GaAl(PO4)2 (P3221)
functional: r2SCAN
net magnetization: 0.00 Bohr magnetons per atom

Y$_3$Rh$_2$Cd$_3$ (P-62m)
functional: r2SCAN
net magnetization: 0.00 Bohr magnetons per atom

Bi$_2$Te$_2$O$_7$ (C2/m)
functional: HSE06
min[E$_{CB2}$(k) − E$_{CB1}$(k)] for k near the CBM (HSE06, up to 5 eV): 0.11 eV

barite-type barium selenate, gap: HSE06, wavelength: 589, thickness: 500
functional: r2SCAN+rVV10 with independent particles and HSE06's gap, at long wavelengths
zero-frequency IPA refractive index n(0): 1.75
long-wavelength birefringence in the independent-particle approximation: 0.035

Bi$_4$Ti$_3$O$_{12}$ (BIT) (Cc)
functional: r2SCAN
self-trapped electron level depth: 0.72 eV
self-trapping energy of the electron polaron: 0.23 eV
E$_{ST}$ (electron localised on a metal or metalloid): 0.23 eV

BaCuSi (P2$_1$3)
functional: r2SCAN
bulk elastic modulus: 55 GPa

SrCa$_6$O(PO$_4$)$_4$ (R-3m), (11-26) surface
functional: r2SCAN
surface formation energy: 0.92 J m-2

Cs$_2$AgHg$_2$Br$_8$ (C2/m)
functional: r2SCAN+rVV10
net magnetization: 0.00 Bohr magnetons per atom

PbSnS$_2$ (Pmc2$_1$)
functional: optB86b-vdW
mean atomic volume: 25.2 Å³ per atom

MnPt$_5$Ga (P4/mmm)
functional: r2SCAN
formation energy: -0.47 eV per atom

NaZnP (P6$_3$/mmc)
functional: r2SCAN
net magnetization: 0.00 Bohr magnetons per atom

TiNbMo (Fmm2)
functional: RPA on RPBE's orbitals, for r2SCAN+rVV10's lowest face
surface formation energy calculated within the random-phase approximation (RPA): 2.28 J m-2

K$_3$Os$_2$O$_8$ (C2/m)
functional: r2SCAN
remark: the magnetic order is undecided
maximum atomic magnetic moment μ$_{max}$: 0.49 Bohr magnetons
magnetization: 0.00 T
magnitude of the spin polarisation P at the Fermi energy: 0.00 %

LiBiSi$_2$O$_6$ (C2/c)
functional: DD-r2SCANH with spin-orbit coupling
DD-r²SCANH E$_g$(min. direct) − E$_g$(fundamental): 0.00 eV

hexagonal close-packed thulium, (0001) surface
functional: r2SCAN
work function: 3.40 eV
lab value: Tm (hcp, P63/mmc): work function 3.12 eV (thermionic)

Yb3B5O12 (Pmna)
functional: HSE06
remark: the magnetic order is undecided
net magnetization: 0.15 Bohr magnetons per atom

Ba$_4$GaSbO$_8$ (Cmmm)
functional: r2SCAN
mean atomic volume: 15.8 Å³ per atom

La$_2$FeO$_5$ (P2$_1$/c), (011) surface
functional: r2SCAN
energy of adsorption of OH: -0.14 eV

Hf$_4$ZnN$_2$ (R-3m)
functional: r2SCAN+rVV10
weighted surface energy γ̄ (Wulff shape): 2.15 J m-2
flatness of the Wulff construction: 1.009
elongation of the Wulff polyhedron: 1
sphericity (Wulff construction): 0.91
formation energy of a 5 nm nanoparticle: -0.966 eV per atom

Tm$_4$HfN$_5$ (I4/m), (001) surface
functional: r2SCAN
surface formation energy: 1.34 J m-2

BiInS$_2$ (P2$_1$/m)
functional: r2SCANh
mean atomic volume: 26.7 Å³ per atom

DyCuIn (P-62m)
functional: r2SCAN
remark: 4f moments left out
net magnetization: 0.00 Bohr magnetons per atom

Zr6N (P-31m)
functional: r2SCAN+rVV10
ρ$_{calc}$: 6.49 g/cm^3
ΔE vs. competing phases: 21 meV per atom
atomization energy per atom: 6.40 eV per atom
total DOS at the Fermi energy: 0.84 per eV per atom

gahnite (zinc aluminate)
functional: HSE06
mean atomic volume: 9.4 Å³ per atom
lab value: volume 9.44 Å³/atom (diffraction)

AgCd$_2$AlSe$_4$ (I-42m), (101) surface
functional: r2SCAN+rVV10
electron affinity χ from a semilocal functional: 4.64 eV
IE (semilocal DFT): 5.94 eV

Li$_3$Pt$_3$As$_2$ (Cmcm)
functional: r2SCAN
mean atomic volume: 15.2 Å³ per atom

Zn$_2$HfO$_4$ (P4$_1$22)
functional: derived from HSE06, and from the study of self-trapping (r2SCAN, with the carrier's self-interaction removed), with any spin-orbit correction
computed band gap (including any spin-orbit correction) minus the self-trapped hole level depth: 3.22 eV

CaMg$_2$Bi$_2$ (P-3m1)
functional: HSE06
net magnetization: 0.00 Bohr magnetons per atom

CaAg$_4$Al$_2$ (I4/mmm)
functional: r2SCAN
ρ$_{calc}$: 6.73 g/cm^3
ΔE vs. competing phases: 14 meV per atom
atomization energy per atom: 3.19 eV per atom
total DOS at the Fermi energy: 0.29 per eV per atom

Bi2Si3O9 (P63/m)
functional: HSE06
computed minimum direct band gap: 5.03 eV

Tl$_2$PbS$_2$ (R-3m)
functional: r2SCAN+rVV10
formation energy: -0.52 eV per atom

Rh3BiH (Pm-3m)
functional: r2SCAN
net magnetization: 0.00 Bohr magnetons per atom